Compound	Symmetry	Method	Volume [Å3/atom]	experiment
MnZrO3	R3c	r2SCAN+U	12.2	-
Cs₂AgAuCl₆	Fm3̄m, No. 225	r2SCAN+rVV10	26.6	volume 28.53 Å³/atom (diffraction)
LiLa2ScS5	Cmc21	r2SCAN meta-GGA	21.5	-
HfTa₄Mo₅	P4/mmm, No. 123	r2SCAN meta-GGA	16.9	-
Ca₂FePt₄Ge₃	P4̄m2, No. 115	r2SCAN meta-GGA	18.4	-
(HCl)₂(Br₂)	P1̄, No. 2	r2SCAN+rVV10	22.9	-
MgIn₁₂Sn₆	R3̄, No. 148	r2SCAN meta-GGA	27.3	-
BaPdPtAl₂	P4/nmm, No. 129	r2SCAN meta-GGA	21.1	-